First-principles data

## Ti2Ta2NbWCo2 (P-4m2), 2 + 2 superlattice
r²SCAN results
ΔH<sub>f</sub>: -0.05 eV/atom

## NdCo2Cd (Pmma)
PBEsol results
remark: doubtful: the run may have ended in a false, metastable or unconverged electronic or spin state
ΔH<sub>f</sub>: -0.09 eV/atom

## V2Rh (C2/m)
HSE06 results
ΔH<sub>f</sub>: -0.39 eV/atom

## Hf<sub>2</sub>Fe<sub>2</sub>Ir<sub>2</sub>AlGa (P-4m2), (2,2) superlattice
PET-OMat-S (machine-learned potential) results
ΔH<sub>f</sub>: -0.65 eV/atom

## SrLaRh intermetallic (Cmcm)
HSE06 results
ΔH<sub>f</sub>: -0.56 eV/atom

## silver aluminum gallium oxide Ag<sub>2</sub>AlGaO<sub>4</sub> (R-3m), (1,1) superlattice
LDA results
remark: doubtful: it includes the strain energy of another functional's geometry
ΔH<sub>f</sub>: -1.98 eV/atom

## HfNbSeSTe<sub>2</sub> (P3m1), (1,1) superlattice
r²SCAN+rVV10 results
ΔH<sub>f</sub>: -1.02 eV/atom

## MnCo2Ge (Fm-3m)
PET-OMat-S (machine-learned potential) results
ΔH<sub>f</sub>: -0.27 eV/atom
measured: formation enthalpy -127 kJ/mol (give or take 0.031, at 298 K, by direct synthesis calorimetry)

## HfZrSe<sub>2</sub>Te<sub>2</sub> (P-3m1), (2,2) superlattice
LDA results
remark: doubtful: it includes the strain energy of another functional's geometry
ΔH<sub>f</sub>: -1.08 eV/atom

## TaNbMn2Ni4 (P4/mmm), 1 + 1 superlattice
r²SCAN results
ΔH<sub>f</sub>: -0.18 eV/atom

## Nb5V5Pd2 (Pmma), 2 + 2 superlattice
r²SCAN results
ΔH<sub>f</sub>: -0.05 eV/atom

## Sc<sub>4</sub>Te<sub>2</sub>SeS (R3m), (1,1) superlattice
PET-OMAD-S (machine-learned potential) results
ΔH<sub>f</sub>: -1.56 eV/atom